KAgSe (P4/nmm, no. 129) by DFT (LDA) → volume per atom 23.6 Å^3/atom [observed: volume = 25.84 Å³/atom (diffraction)]
Ba2SrAu6 (P6/mmm, no. 191) by DFT-r2SCAN → cell length a 8.326 Å, c 4.119 Å, volumetric mass density 10.37 g cm⁻³, average nearest-neighbor distance ⟨dNN⟩ 2.990 Å, shortest interatomic distance 2.757 Å
GaAlAs2 (Cm, no. 8), neutral Al monovacancy (VAl), 40-atom simulation cell by DFT-HSE06 → average DOS within approximately ±0.4 eV of the Fermi level 0.343 states/eV per atom
moganite (silicon dioxide) (C2/c, no. 15), Yb atom occupying a Si lattice site (YbSi) (site 2 of 2), on 1 of 12 sublattice sites by DFT-r2SCAN → ΔE_sub 3.36 eV